PBE predicts that a two-dimensional crystal of Mg2SnBr6 (+0.8% biaxial strain in its plane) has an ionization potential of 6.4 eV. PBEsol gives PdIn3 (space group Pm-3m) (on the lattice of PdCd3) an average nearest-neighbour interatomic distance of 2.939 Å and a mean In-site bond distance (CN = 12) of 2.939 Å. optB86b-vdW+U gives Li2MnN2 (space group P-3m1, #164) (+1.5% uniaxial strain along [1-100], other dimensions held) a calculated electronic band gap of 0.7 eV. GFN1-xTB (tight binding) gives ordered In0.375Al0.625P (space group Cm, #8) an atomic volume of 23 Å^3/atom. HSE06 gives InGa2P3 (space group P6_3mc, #186) (on the lattice of InGa2As3) a calculated lowest direct band-gap energy E_dir of 0.840 eV. PET-OMat-S (machine-learned potential) predicts that rock-salt PbS (-0.75% biaxial strain in the (001) plane) (remark: without LO-TO splitting) has a top zone-centre optical mode of 59 cm^-1. Measurements on unstrained PbS (Fm-3m) find a highest zone-centre phonon of 65 cm⁻¹ (at 300 K). r2SCAN predicts that Zr4Al3C6 (space group P6_3/mmc, #194) (+1.5% uniaxial strain along [0001]) has an electronic density of states near the Fermi level (within about 0.4 eV) of 0.088 states/eV per atom, a strain energy of 3.028 meV per atom and a uniaxial stress (tension positive) of 5.272 GPa. LDA predicts that ZnTe (space group P6_422, #181) (remark: without LO-TO splitting) has a top zone-centre optical mode of 211 cm^-1. Experimentally, ZnTe (zinc blende, F-43m) has a highest zone-centre phonon of 177 cm⁻¹ (single crystal, 300 K, off-resonance Raman). PET-OMat-S (machine-learned potential) predicts that Fe2CoMn (space group Imm2, #44) has a formation energy of 0.0 eV/atom. PBEsol predicts that FeNiBP (space group Pm, #6) (at 8 GPa) has a longest P bond length in the first coordination shell of 2.320 Å and a ΔV/V_0 of -3.055 %. PBE+D3(BJ) gives AlF3 (space group Pm-3m) a calculated electronic band gap of 7.6 eV. When AlF3 (R-3c) is measured, the band gap is 11.0 eV (approximate value). PET-OMat-S (machine-learned potential) predicts that CdGa2S4 (space group Fd-3m, #227) has an incompressibility of 70 GPa.